Computed values

MoSi3C4 (P1, no. 1); r²SCAN; D(E) averaged from about 0.4 eV below to about 0.4 eV above E_F: 0.299 states/eV per atom
Ti3Ir2CuGaAl2 (Amm2, no. 38), neutral Ga-on-Al antisite defect, 27 atoms/cell; r2SCAN+SOC; D(E) averaged from about 0.4 eV below to about 0.4 eV above E_F: 0.479 states/eV per atom
Hf3FePt12 (P4/mmm), neutral Pt vacancy (site 5 of 5), 32-atom cell; PBEsol; D(E) averaged from about 0.4 eV below to about 0.4 eV above E_F: 0.482 states/eV per atom; spin polarization ratio near the Fermi energy: -25.78 %; total spin magnetic moment of the cell: 9.31 μ_B; largest single-site spin moment (m_max): 3.451 μ_B
Ru3Ir (P3m1, no. 156), substitutional Pt impurity at the Ir site (site 2 of 3), with 16.7% platinum; r²SCAN (remark: doubtful: differences from other cells or methods may come from unequal k-meshes, smearings or other settings); D(E) averaged from about 0.4 eV below to about 0.4 eV above E_F: 0.855 states/eV per atom
Mg2Pt3Al (Cmmm, no. 65); BEEF-vdW; D(E) averaged from about 0.4 eV below to about 0.4 eV above E_F: 0.286 states/eV per atom
TaNbPt14 (P4/mmm), neutral Ta-on-Pt antisite (site 4 of 5), 32-atom cell; r²SCAN; D(E) averaged from about 0.4 eV below to about 0.4 eV above E_F: 0.730 states/eV per atom
Sc4AlN3 (P6_3/mmc, no. 194), substitutional Si impurity at the Al site, with 16.7% silicon; SOGGA; D(E) averaged from about 0.4 eV below to about 0.4 eV above E_F: 0.264 states/eV per atom
SnSbAs2 (R3m, no. 160), substitutional Al impurity at the Sn site, 1 out of 7; r2SCAN+SOC; D(E) averaged from about 0.4 eV below to about 0.4 eV above E_F: 0.364 states/eV per atom
Ir2BiO6 (P-31m, no. 162); HSE06 (remark: not the ground state); D(E) averaged from about 0.4 eV below to about 0.4 eV above E_F: 0.175 states/eV per atom; spin polarization ratio near the Fermi energy: -68.74 %; largest single-site spin moment (m_max): 0.722 μ_B
ordered Ta0.5Nb0.5N (P-3m1, no. 164); r²SCAN; D(E) averaged from about 0.4 eV below to about 0.4 eV above E_F: 0.275 states/eV per atom
YTi2Co2 (I4/mmm, no. 139), substitutional Fe impurity at the Co site, 1 out of 10; rMS-RPBEl; D(E) averaged from about 0.4 eV below to about 0.4 eV above E_F: 0.852 states/eV per atom
Sr5Cu3 (Fmmm, no. 69), neutral Sr-site vacancy (4-fold site), 32 atoms/cell; SOGGA11; D(E) averaged from about 0.4 eV below to about 0.4 eV above E_F: 0.756 states/eV per atom
Ca3Ni3Ga8 (P-1); PBEsol; D(E) averaged from about 0.4 eV below to about 0.4 eV above E_F: 0.365 states/eV per atom
Ag2La4HgSn (Pmmm), Cd substituting for Ag (site 2 of 2), 25% Cd; AM05 (remark: doubtful: it relaxed to a cell whose proportions differ from the given one's by over 8%); D(E) averaged from about 0.4 eV below to about 0.4 eV above E_F: 0.961 states/eV per atom
Cu2Sn2P3Sb (C2, no. 5); vdW-DF2; D(E) averaged from about 0.4 eV below to about 0.4 eV above E_F: 0.421 states/eV per atom
TiRuNiAl (F-43m, no. 216); r²SCAN; D(E) averaged from about 0.4 eV below to about 0.4 eV above E_F: 0.664 states/eV per atom
CdGaBiTe (R3m, no. 160); LDA; D(E) averaged from about 0.4 eV below to about 0.4 eV above E_F: 0.076 states/eV per atom
Ti2V8GeSi5 (P1, no. 1), neutral Ti-site vacancy, 32 atoms/cell; r²SCAN; D(E) averaged from about 0.4 eV below to about 0.4 eV above E_F: 0.722 states/eV per atom
La5Zn2Sn (I4/mcm, no. 140), neutral interstitial La, 32 atoms/cell; r2SCAN+SOC; D(E) averaged from about 0.4 eV below to about 0.4 eV above E_F: 0.933 states/eV per atom
SrVO2H (P4/mmm, no. 123); r2SCAN-L; D(E) averaged from about 0.4 eV below to about 0.4 eV above E_F: 0.328 states/eV per atom; spin polarization ratio near the Fermi energy: 93.80 %; largest single-site spin moment (m_max): 1.776 μ_B [measured: ordered moment 1.56 μB (for V)]
Cr3Al (Pm-3n, no. 223); mBEEF; D(E) averaged from about 0.4 eV below to about 0.4 eV above E_F: 0.647 states/eV per atom
ordered Zr2.5Ti2.5Ge3 (Amm2, no. 38); BEEF-vdW; D(E) averaged from about 0.4 eV below to about 0.4 eV above E_F: 0.661 states/eV per atom
Ba3Sc2O7 (I4/mmm, no. 139), neutral O-site vacancy (site 3 of 3), 24 atoms/cell; r²SCAN; D(E) averaged from about 0.4 eV below to about 0.4 eV above E_F: 0.707 states/eV per atom
YCu3Al2 (P6/mmm), neutral Al vacancy, 54-atom cell; rev-vdW-DF2; D(E) averaged from about 0.4 eV below to about 0.4 eV above E_F: 0.480 states/eV per atom